| crystal | space group | experiment | functional | result |
|---|---|---|---|---|
| HfCoBC | P4/nmm | - | r²SCAN | mean Hf Bader volume 11.2 Å^3; mean Co Bader volume 10.7 Å^3; mean B Bader volume 6.3 Å^3; mean C Bader volume 13.0 Å^3 |
| Ba3Cu4As4 | C2/m | - | r²SCAN | incompressibility 44 GPa |
| LuMn6Sn6 | P6/mmm | ordered moment = 2.15 μB (for Mn, 2 K, neutron diffraction) | r²SCAN | maximum sphere-projected spin moment 3.61 μ_B; relative energy of the lowest-lying non-altermagnetic spin structure (lowest altermagnet taken as zero) -90 meV per magnetic atom |
| NiAuTe2 | R-3m | - | r2SCAN+rVV10 | heat of formation -0.1 eV/atom |